DFT results

optB88-vdW predicts that a 2D sheet of Nb<sub>2</sub>O<sub>5</sub> in P2<sub>1</sub>/m (2L) has an ionisation energy of 9.57 eV. When Nb2O5 (phase not stated) is measured, the ionisation energy is 7.79 eV.

LDA gives Janus PtSSe (remark: doubtful) an electronic density of states near the Fermi level (within about 0.2 eV) of 0.172 states/eV per atom.

SevenNet-0+D3(BJ) (machine-learned potential) gives the point defect O<sub>N</sub> (next to 3 Al and 1 Ga) in GaAlN<sub>2</sub> in P3m1 (1 of 18 replaced) a substitution energy of -1.73 eV.

PBE gives the AgCuIn<sub>4</sub>(100) surface in I422 (13.5 Å slab) (remark: doubtful: it includes the strain energy of another functional's geometry) a γ<sub>surf</sub> of 0.60 J m-2.

WC predicts that ZnCdIn4S8 in I-4m2 has a calculated maximum gap around the Fermi energy of 1.114 eV and a calculated ε(lowest unoccupied) − ε(highest occupied) of 1.114 eV.

r2SCAN predicts that the (001) surface of rock-salt NaBr in Fm-3m (6.0 Å film) has a calculated band gap of 5.11 eV. In experiments on bulk NaBr (Fm-3m), the band gap is 7.1 eV.

optB86b-vdW gives the W<sub>3</sub>GeSi<sub>5</sub>(010) surface in Fmm2 (13.7 Å slab) an electronic density of states near the Fermi level (within about 0.2 eV) of 0.473 states/eV per atom.

SevenNet-0 (machine-learned potential) predicts that Nb3V3Ga2 in R32 has a ΔE<sub>f</sub> of -0.17 eV per atom.